DFT results

* GdY2Fe9 [R3m]: LAK (remark: doubtful: it includes the strain energy of another functional's geometry) enthalpy of formation 0.18 eV/atom
* Nb1 Re1 Si1 [#189]: DFT-r2SCAN a-axis lattice constant 6.831 angstrom, cell length c 3.310 angstrom [lab value: a = 6.719, c = 3.485 Å (hexagonal ZrNiAl-type, 300 K, powder XRD)]
* MoSi4C5 [R3m], N substituting for C (site 1 of 5), 6.67% N: DFT-PBEsol (remark: doubtful: the average over energy may be far from the value at the Fermi level itself, and can even change the other way) D(E) averaged from about 0.4 eV below to about 0.4 eV above E_F 0.204 states/eV per atom
* ordered InSe0.5S0.5 [#156], free-standing 2D crystal, 1-layer: HSE06@PBE (remark: doubtful) E_vac − E_CBM 4.10 eV
* Al1 C1 Mn3 [#221], B_C center, with 12.5% boron: DFT-PBEsol a-axis lattice constant 3.768 angstrom, mean dopant–neighbour distance over the 6 closest atoms 1.922 angstrom, per-atom volume change ΔV/V_0 0.801 %
* ordered Ga0.5In0.5As0.5Sb0.5 [#160]: DFT-PBEsol average volume per atom 29.1 Å³ per atom
* ordered In0.5Ga0.5P0.5As0.5 [#8], (010) surface, 8.3 Å slab: PET-OMat-S (machine-learned potential) E_surf 0.53 J/m^2
* Ca2NbTiO6 [P4/mmm]: SevenNet-l3i5 (machine-learned potential) B_0 174 GPa
* iridium ditelluride [#12], (110) surface, 9.3 Å slab: PET-OMat-S (machine-learned potential) E_surf 0.87 J/m^2
* Ge1 Sb2 Se2 Te2, free-standing 2D crystal: DFT-PBE (remark: doubtful) VBM depth below vacuum 4.61 eV
* zinc tin trioxide [#12], (100) surface, 12.6 Å slab: rigid-ion Morse (force field) E_surf 1.03 J/m^2
* Na2S [Pnma], (010) surface, 8.6 Å film: DFT-PBE E_vac − E_CBM 2.08 eV
* Al2 N1 P1 [#156], (11-20) surface, 5.2 Å slab: DFT-PBE calculated minimum direct energy gap 1.632 eV
* w-boron nitride, (10-10) surface, 6.6 Å slab: DFT-PBE (remark: doubtful: it includes the strain energy of another functional's geometry) E_surf -0.47 J/m^2
* chalcopyrite AgAlSe2 [I-42d], (110) surface, 10.4 Å film: rSCAN E_vac − E_CBM 4.02 eV
* Au1 Li2 P1 [#164], neutral Au_P center, (0001) biaxial strain ε = +1.2% (indexed on the ordered crystal's axes), 72 atoms per cell, elemental reference states: DFT-PBEsol ΔE_f 1.24 eV
* Ba2 Hf1 O6 Pb1 [#123]: DFT-PBEsol a-axis lattice constant 4.220 angstrom, cell length c 8.420 angstrom, mass density 8.377 g/cm³, ⟨d_NN⟩ 2.260 angstrom, Hf–neighbour distance averaged over the 6 closest atoms 2.087 angstrom
* InGaAs2 [P3m1], (11-20) surface, 8.4 Å film: HSE06+D3(BJ) calculated VBM–CBM gap 1.75 eV [lab value: Ga0.5In0.5As (alloy, F-43m): band gap = 0.72 eV (polycrystal, 300 K, direct, n = 5e16 to 2.5e18 cm-3, photoconductivity)]
* F1 H6 Na1 O6 Te1 [#146], neutral H_i center, supercell size: 30 atoms, reference: pure elements: DFT (LDA) (remark: doubtful: it includes the strain energy of another functional's geometry) ΔE_f -0.14 eV
* Cl1 F1 Pb1 [#194], (11-20) surface, 4.3 Å slab: DFT-r2SCAN VBM depth below vacuum 7.19 eV
* β-gallium sesquioxide, (001) surface, 16.9 Å slab: SevenNet-l3i5 (machine-learned potential) E_surf 0.99 J/m^2
* ordered Hf0.25Ti0.75O2 [#121]: DFT-PBEsol calculated VBM–CBM gap 2.49 eV
* InGa2SbAs2 [P3m1], (11-20) surface, 10.7 Å film: DFT-PBE E_vac − E_CBM 4.10 eV
* 2H-AgCoO2 [P63/mmc], (11-20) surface, 5.8 Å film: DFT-r2SCAN E_vac − E_CBM 4.35 eV
* ordered Si0.5Ge0.5 [#166], Al_Si center, -1% biaxial strain in the (0001) plane (cubic {111}), 25% Al substitution: AM05 calculated energy gap between occupied and unoccupied states 0.000 eV
* Br1 P1 Pb1 Zr1 [#31], free-standing 2D crystal, 2 ML: optB88-vdW cleavage energy E_cl 0.39 J/m^2
* ordered Ta0.5Nb0.5PO5 [#99], neutral Ta_P center, supercell size: 28 atoms, reference: pure elements: DFT-PBEsol (remark: doubtful: it includes the strain energy of another functional's geometry) ΔE_f -0.74 eV
* ordered Mg0.5Cd0.25Zn0.25O [#25], neutral Va_O center (site 1 of 4), 32-atom host supercell: DFT-r2SCAN average outward relaxation of the first-neighbor shell around the defect -0.017 angstrom, displacement d_max of the most displaced host atom 0.313 angstrom
* ordered Mg0.5Zn0.5O [#156], (11-20) surface, 9.9 Å slab: DFT-PBE VBM depth below vacuum 5.76 eV
* InBi [P4/nmm], (100) surface, 14.7 Å film: RPBE E_surf 0.32 J/m^2
* dicadmium stannate, (010)-oriented film, around 10 Å in thickness: DFT-PBEsol VBM depth below vacuum 5.98 eV
* MgS [P3m1]: DFT-r2SCAN a-axis lattice constant 4.009 angstrom, cell length c 26.08 angstrom